According to rev-vdW-DF2, rhombohedral graphite (C) (R3̄m) (+1% uniaxial strain along [0001]) has an atomic volume of 9 Å^3/atom. Experiment gives unstrained C (R-3m) a volume of 8.74 Å³/atom (diffraction).

At the rev-vdW-DF2 level, SiSbTe₃ (Cm) (Cm order with 63% unlike pairs) shows an atomic volume of 29 Å^3/atom.

At the PET-OMat-S (machine-learned potential) level, Ti3VO8 (Immm) shows an atomic volume of 11 Å^3/atom.

At the rVV10 level, C₁₃H₉NSe (P2₁2₁2₁) (at 4 GPa) shows an atomic volume of 9 Å^3/atom. When C13H9NSe (P212121) at ambient pressure is measured, the volume is 10.91 Å³/atom (163 K, diffraction).

According to PBEsol, Ru₃Co₂Al₅ intermetallic (R3̄m) (at 12 GPa) has an atomic volume of 12 Å^3/atom.

At the PET-OMAD-S (machine-learned potential) level, lanthanum tantalum germanide (LaTa₂Ge₂) (I4/mmm) (-1.5% biaxial strain in the (100) plane) shows an atomic volume of 20 Å^3/atom.

According to PET-OMat-S (machine-learned potential), nickel silver copper germanide (NiAgCu₁₂Ge₂) (Imm2) (-1.2% biaxial strain in the (001) plane) has an atomic volume of 12 Å^3/atom.

At the HSE06 level, CoPtNi2Si4 (I4mm) (-2.4% biaxial strain in the (001) plane) shows an atomic volume of 12 Å^3/atom.